Computed values

| crystal | symmetry | system | functional | remark | net spin moment [Bohr magnetons per atom] | expt. |
|---|---|---|---|---|---|---|
| Sr2FeSO6 | Fm-3m, no. 225 | - | DFT (PBE) | - | 0.40 | - |
| Ba2MnB2O6 | R-3m, no. 166 | - | DFT (r2SCAN) | - | 0.00 | - |
| B2 CoHf | Pm-3m | - | DFT (PBEsol) | not the ground state; doubtful | 0.33 | - |
| pyrophanite (MnTiO3) | R-3 | - | MS2 | - | 0.00 | - |
| titanium vanadium oxide (TiVO4) | Pmc21, no. 26 | - | DFT (PBE) | - | 0.17 | - |
| niobium tungsten rhenium selenide (NbW2ReSe8) | P3m1, no. 156 | strained +3% in shear between [11-20] and [1-100] | PBE+D3(BJ) | - | 0.04 | - |
| Cu2CoGeS4 | I-42m | - | DFT (PBE) | not the ground state | 0.33 | - |
| BaYAgCuO5 | P4mm, no. 99 | (001)-plane biaxial strain: -1% | SCAN | - | 0.09 | - |
| EuB2Si2 | I4/mcm, no. 140 | - | PBE+U | - | 0.00 | - |
| InFeCrO4 | R3m | - | DFT (PBE) | - | 1.07 | - |
| vanadium zirconium selenide (VZrSe4) | - | two-dimensional (2D) nanosheet | DFT (LDA) | - | 0.17 | - |
| spinel V3O4 | - | - | optB86b-vdW | not the ground state | 0.28 | - |
| vanadium niobium tantalum oxide (VNb2TaO8) | Cmm2, no. 35 | (001)-plane biaxial strain: -1.5% | DFT (PBEsol) | - | 0.28 | - |
| intermetallic MnAgAl2 | P4/mmm, no. 123 | constrained to the MnNiAl2 lattice | DFT (LDA) | - | 0.27 | - |
| Li12Mn4SO11 | Amm2, no. 38 | - | r2SCAN+rVV10 | not the ground state | 0.57 | - |
| AsVSe4 | P-6m2 | - | PBE+D3(BJ) | - | 0.16 | - |
| ordered CrSe0.5Te0.5 | Amm2, no. 38 | (100)-plane biaxial strain: -0.75% | DFT (PBEsol) | - | 0.00 | - |
| MnCd3O4 | P4/mmm | - | PBE+U | - | 0.00 | - |
| InScMn2O6 | P-3m1 | -3.6% biaxial strain in the (0001) plane | DFT (LDA) | - | 0.72 | - |
| alpha-Fe | - | uniaxial [110] strain of +0.75% | DFT (LDA) | - | 1.96 | unstrained Fe (bcc, Im-3m): saturation moment per atom = 2.2 μB |
| AgMn3F7 | Imma | - | DFT (r2SCAN) | - | 0.00 | - |
| potassium chromium oxide (KCrO2) | C2/m, no. 12 | (100)-plane biaxial strain: -1% | DFT (PBEsol) | - | 0.00 | - |
| BiFeO3 | R3m | - | DFT (PBE) | not the ground state | 0.71 | BiFeO3 (perovskite): saturation moment per atom = 0.01 μB (in a saturating field, 5 K, weak ferromagnetism of canted antiferromagnet, epitaxial film, SQUID magnetometry) |
| yttrium titanium oxide (Y3TiO6) | P-62m, no. 189 | (0001)-plane biaxial strain: +2.25% | hybrid DFT (HSE06) | - | 0.09 | - |
| MnFeNi6 | P4/mmm | - | DFT (PBEsol) | - | 1.26 | - |
| intermetallic Ti3Mn3Sn2 | P-6m2, no. 187 | uniaxial [0001] strain of -0.5% | DFT (PBE) | doubtful | 0.66 | - |
| B2 CoSi | - | - | DFT (PBE) | - | 0.28 | - |
| sodium ruthenium iridium oxide (Na4RuIrO6) | C2, no. 5 | uniaxial [100] strain of +1.5% | WC | - | 0.25 | - |
| lithium cobalt chromium oxide (Li2CoCrO4) | Imma, no. 74 | - | DFT (r2SCAN) | - | 0.00 | - |
| manganese silver nitride (Mn3AgN) | P-4m2, no. 115 | (001)-plane biaxial strain: +1% | DFT (PBEsol) | - | 0.00 | - |
| rhenium chromium oxide (ReCrO4) | Immm, no. 71 | +2.25% [001] uniaxial strain, lateral dimensions fixed | DFT (PBE) | - | 0.00 | - |
| intermetallic CoPt | Pm-3m, no. 221 | constrained to the CoFe lattice | DFT (PBE) | - | 0.72 | unstrained CoPt (CuAu type, P4/mmm): saturation moment per atom = 1 μB (0 K, ordered state) |